First-principles data

* beta-manganese dioxide in No. 136, double counting: following, kelvin: 600: PBEsol+DMFT at 600 K with no U on the anions, paramagnetic DMFT bandgap E_g in the PM phase 0.8 eV, largest dynamically screened local magnetic moment along a single axis in the paramagnetic phase (DMFT) 2.8 μ_B, largest unscreened (instantaneous) local moment along one axis within DMFT 3.03 μ_B; vs observed: MnO2 (P42/mnm): band gap = 0.26 eV (powder)
* Sb2O3 in Ama2: HSE calculated band gap E_g 4.11 eV; vs observed: Sb2O3 (phase not stated): band gap = 4.2 eV